DFT results

At the r²SCAN level, Br2 Cl4 Cs1 Nb1 Rb1 (I-4m2) (+3% uniaxial strain along [001]) shows a volume of 31.7 Å³ per atom. At the HSE06+D3 level, S2 Se2 Te2 W3 (P3m1) (at 1.5 GPa) shows a change in volume of -3.496 %. At the PBEsol+SOC level, Bi2 Ni1 V6 (P-62m) shows a density of states within about 0.2 eV of the Fermi level of 1.152 states/eV per atom. At the PET-OMat-S+D3(BJ) (machine-learned potential) level, Ga2InB3N6 (P-62m) shows a lowest optical phonon at the zone centre (negative if imaginary) of -416.7 cm⁻¹. At the r²SCAN level, As2 P1 Sc4 Se1 (P4/mmm) shows a lattice constant a of 5.425 Å, a lattice constant c of 5.427 Å, a density of 4.570 g/cm³ and a mean distance to the nearest neighbour of 2.713 Å. According to AM05, Rh1 Ta2 V3 (R-3m) has a density of states within about 0.2 eV of the Fermi level of 1.062 states/eV per atom. At the r2SCAN+D3(BJ) level, Ge1 S1 (Imma) (at 3 GPa) shows a volume of 23.5 Å³ per atom. When Ge1 S1 (Pnma) at ambient pressure is measured, the volume is 20.48 Å³/atom (diffraction). At the r²SCAN level, O4 Ta1 Ti1 (C2/m) shows a density of 6.231 g/cm³, a mean distance to the nearest neighbour of 1.912 Å, a lattice constant a of 12.69 Å, a lattice constant b of 3.844 Å, a lattice constant c of 6.743 Å and a β of the conventional cell of 108.3 °.